## K4CuO4 [C2/m]
r2SCAN meta-GGA results
D$_{calc}$: 2.96 g/cm^3
decomposition energy ΔE$_d$ (compound minus competing phases): 29 meV atom⁻¹
crystal binding energy relative to isolated atoms: 3.24 eV/atom

## tetragonal KCuZnTe$_2$ [I$\bar{4}$m2]
r2SCAN meta-GGA results
computed band-gap energy: 1.29 eV

## tetragonal CaSc$_2$ON$_2$ [I4/mmm]
HSE06 hybrid DFT results
computed band-gap energy: 1.51 eV

## orthorhombic N$_3$S$_4$Cl [Fmm2]
HSE06 hybrid DFT results
computed smallest valence-to-conduction band separation at the same k-point: 2.30 eV

## tetragonal SrCd$_2$Si$_2$ [I4/mmm]
r2SCAN meta-GGA results
magnetization M: 0.00 μB per atom

## NaPS3 [P21]
r2SCAN meta-GGA results
mean atomic volume: 24.0 A^3/atom

## monoclinic HgSO$_4$ [C2]
r²SCANh results
computed band-gap energy: 3.50 eV
experimental value: HgSO4 (Pmn21): band gap 4.13 eV (298 K, UV-Vis-NIR transmittance)

## C15 ScFe$_2$
DFT (PBE) results
maximum local moment m$_{max}$: 1.73 μB
saturation magnetization: 0.75 T
magnitude of the spin polarisation P at the Fermi energy: 31 %
energy gain of the FM state over the most stable alternative spin configuration: 103 meV per magnetic atom
experimental value: ScFe2 (P63/mmc): net moment 0.773 μB/atom (at 4 K, from magnetisation isotherms, on a powder)

## tetragonal LaPtBN [P4/nmm]
r2SCAN meta-GGA results
heat of formation: -1.25 eV/atom

## triclinic CuU$_3$O$_{10}$ [P$\bar{1}$]
r2SCAN meta-GGA results
maximum local moment m$_{max}$: 0.67 μB
saturation magnetization: 0.00 T
energy gain of the FM state over the most stable alternative spin configuration: -2 meV per magnetic atom

## Ti4FeSi3 [I4/mcm], no spin
r2SCAN meta-GGA results
shear modulus G: 125 GPa
tensile modulus: 302 GPa

## orthorhombic Hf$_2$Ni$_2$P [Cmcm]
r2SCAN meta-GGA results
maximum local moment m$_{max}$: 0.15 μB
saturation magnetization: 0.07 T
magnitude of the spin polarisation P at the Fermi energy: 16 %
energy gain of the FM state over the most stable alternative spin configuration: 7 meV per magnetic atom

## AgGaTe2 [I-42d]
HSEsol results
computed band-gap energy: 1.21 eV
experimental value: band gap 1.32 eV (chalcopyrite, direct)

## trigonal V$_5$Pd [P$\bar{3}$m1], spin-paired calculation
DFT (PBE) results
D$_{calc}$: 7.31 g/cm^3
crystal binding energy relative to isolated atoms: 5.15 eV/atom
Fermi-level density of states: 1.04 per eV per atom

## CuZnFe4O8 [Cm]
r²SCAN+U results
heat of formation: -1.55 eV/atom

## rhombohedral SrSn$_3$ [R$\bar{3}$m]
r2SCAN meta-GGA results
D$_{calc}$: 6.20 g/cm^3
decomposition energy ΔE$_d$ (compound minus competing phases): 63 meV atom⁻¹
crystal binding energy relative to isolated atoms: 3.28 eV/atom
Fermi-level density of states: 0.41 per eV per atom

## triclinic K$_5$Ag$_3$F$_{12}$ [P$\bar{1}$]
r2SCAN meta-GGA results
mean atomic volume: 16.9 A^3/atom

## tetragonal Ca$_2$Fe$_3$O$_3$S$_2$ [P4/mmm]
r2SCAN meta-GGA results
D$_{calc}$: 4.35 g/cm^3
crystal binding energy relative to isolated atoms: 5.00 eV/atom
Fermi-level density of states: 0.246 per eV per atom

## Mn2ZnAs2 [Cm]
r²SCAN+rVV10 results
D$_{calc}$: 5.79 g/cm^3
decomposition energy ΔE$_d$ (compound minus competing phases): 41 meV atom⁻¹
crystal binding energy relative to isolated atoms: 3.27 eV/atom

## orthorhombic KOCN [Ima2]
DD-r²SCANH results
DD-r2SCANH minimum direct gap minus fundamental gap: 0.12 eV

## orthorhombic Na$_2$H$_2$S$_3$O$_{10}$F$_2$ [P2$_1$2$_1$2]
the Bethe-Salpeter equation (on r²SCAN's bands) results
S$_1$ exciton binding energy (BSE): 2.253 eV
energy of the first non-dark singlet exciton relative to the lowest singlet: 1190 meV
singlet–triplet energy gap ΔE$_{ST}$: 247.4 meV

## orthorhombic HfCo$_2$PH [Cmcm]
r2SCAN meta-GGA results
D$_{calc}$: 10.27 g/cm^3
crystal binding energy relative to isolated atoms: 4.95 eV/atom
Fermi-level density of states: 0.35 per eV per atom

## rhombohedral NaRhSe$_2$ [R$\bar{3}$m]
r2SCAN meta-GGA results
magnetization M: 0.00 μB per atom

## cubic K$_3$P [Fm$\bar{3}$m]
r²SCAN+rVV10 results
heat of formation: -0.34 eV/atom

## monoclinic Ba$_2$SiO$_3$(CO$_3$) [P2$_1$]
HSE06 hybrid DFT results
computed band-gap energy: 6.67 eV

## orthorhombic Rb$_2$Te$_3$ [Cmc2$_1$]
r²SCAN+rVV10 results
heat of formation: -0.87 eV/atom

## orthorhombic CoOs$_3$Al$_5$ [Cmcm]
r2SCAN meta-GGA results
heat of formation: -0.50 eV/atom

## anti-post-perovskite V$_3$PN
r2SCAN meta-GGA results
D$_{calc}$: 5.99 g/cm^3
crystal binding energy relative to isolated atoms: 5.49 eV/atom
Fermi-level density of states: 0.631 per eV per atom

## monoclinic SrCa$_3$MnO$_5$ [Cm]
r²SCAN+U results
maximum local moment m$_{max}$: 4.32 μB
saturation magnetization: 0.00 T
energy gain of the FM state over the most stable alternative spin configuration: -8 meV per magnetic atom

## Rb2KYBr6 [P21/c]
an optimally tuned hybrid (PBE-based) results
tuned fraction of short-range exact exchange: 51.1 %
spread of the WF selected for tuning: 1.76 Å²

## tetragonal SrCrO$_2$ [P4/mmm]
PBE0 results
mean atomic volume: 13.6 A^3/atom

## monoclinic Ag$_2$SeS$_4$ [C2]
DFT (PBE) results
mean atomic volume: 27.2 A^3/atom